DFT results

GGA-PBE gives orthorhombic nickel germanide [Pnma] (ε_biax = +1% in the (001) plane) an average volume per atom of 13.9 Å³/atom. As measured, unstrained NiGe (Pnma) has a volume of 13.40 Å³/atom (diffraction).
LDA predicts that Y2Ga2AlN5 [R3m] has an average volume per atom of 10.9 Å³/atom.